trigonal PdInNiSn2 (P3m1), in the PdAuNiSn2 lattice by HISS -> computed energy band gap 0.00 eV
trigonal MgCdSnS3 (P3m1), (11-20)-plane biaxial strain: -0.5% by r2SCAN-L -> computed energy band gap 0.89 eV
orthorhombic CaMgAgAuGa (C222_1) by HSE06 hybrid DFT -> computed energy band gap 0.00 eV
rhombohedral Mg6HgS6Se (R3m) by HSE06 hybrid DFT -> computed energy band gap 2.23 eV
rhombohedral CaIrCuZn (R3m) by HSE06 hybrid DFT -> computed energy band gap 0.00 eV
LiCa2NTe (P4/mmm) by optB88-vdW -> computed energy band gap 0.49 eV
tetragonal SrNbNiAs2 (I-4m2) by r2SCAN meta-GGA -> computed energy band gap 0.00 eV
tetragonal TaF4 (I4/mmm), under biaxial strain of -3% in the (001) plane, other dimensions fixed by rVV10 -> computed energy band gap 0.00 eV
monoclinic Y4HfZrN6 (C2/m), under biaxial strain of -3.6% in the (001) plane, other dimensions fixed by r2SCAN+SOC -> computed energy band gap 0.00 eV
trigonal CaAg2Te2 (P-3m1), in the SrAg2Te2 lattice by HSE06 hybrid DFT -> computed energy band gap 1.65 eV
2H-SnS2 by HSE06+D3(BJ) -> computed energy band gap 2.35 eV [experiment: band gap 2.2 eV (298 K, direct)]
trigonal CaMg2N2 (P-3m1) by DD-RSH-CAM -> computed energy band gap 3.56 eV [experiment: band gap 3.2 eV (trigonal P-3m1, powder, 300 K, diffuse reflectance)]
orthorhombic ordered AlP0.25As0.75 (Pmm2), uniaxial [001] strain of -1.5% by GW (G₀W₀@r2SCAN) -> computed energy band gap 2.13 eV
rhombohedral Bi2Te3 (R3m) by rVV10 -> computed energy band gap 0.17 eV [experiment: Bi2Te3 (tellurobismuthite, R-3m): band gap 0.15 eV]
trigonal LiNi2Au9 (P-3m1), in the LiPd2Au9 lattice by HSE06 hybrid DFT -> computed energy band gap 0.00 eV
orthorhombic H5NBr2 (Imm2), pressurized to 4 GPa by DFT-LDA -> computed energy band gap 5.54 eV
monoclinic KAgCdS2 (P2/c) by r2SCAN+rVV10 -> computed energy band gap 2.31 eV [experiment: KAgCdS2 (alloy, P-3m1): band gap 1.92 eV (diffuse reflectance)]
orthorhombic V6Cr3Mo (Amm2) by DFT (PBEsol) -> computed energy band gap 0.00 eV
tetragonal BeLiAgGeS4 (I-4) by CAM-B3LYP+SOC -> computed energy band gap 5.27 eV
rhombohedral AsOF (R-3m) by HSE06 hybrid DFT (remark: doubtful: two programs disagree under PBEsol) -> computed energy band gap 4.60 eV
NaCl-type SnSb by HSE12s -> computed energy band gap 0.00 eV [experiment: SnSb (alloy, R-3m): band gap 0 eV (metallic, no gap)]
monoclinic K2S2O5 (P2_1/m), (001)-plane biaxial strain: -0.75% by SCAN0 -> computed energy band gap 5.87 eV
orthorhombic Mo4Pt3Cu (Cmm2) by OFR2 -> computed energy band gap 0.00 eV
monoclinic BaSrCa3O5 (Cm) by r2SCAN+D3(BJ) -> computed energy band gap 3.53 eV
ZrMoAl6 (P4/mmm) by HSE06 hybrid DFT -> computed energy band gap 0.00 eV
Sc2InAlN4 (R3m) by GW (G₀W₀@r2SCAN) -> computed energy band gap 2.06 eV
cubic CaAlF6 (Fm-3m), uniaxial [111] strain of +1.5% by HSE06 hybrid DFT -> computed energy band gap 0.00 eV
triclinic HgTlAlSeTe3 (P1) by TM -> computed energy band gap 0.50 eV
In6ZnGeN8 (P-42m), on the lattice of Sc6ZnGeN8 by vdW-DF2 -> computed energy band gap 0.00 eV
orthorhombic Ba2S3 (Cmc2_1) by DD-r2SCANH -> computed energy band gap 3.36 eV
Ba2Br5 (Ibam), -0.75% biaxial strain in the (001) plane by vdW-DF-cx -> computed energy band gap 0.00 eV
orthorhombic V2Ir3 (Immm), pressurized to 12 GPa by HSE06 hybrid DFT -> computed energy band gap 0.00 eV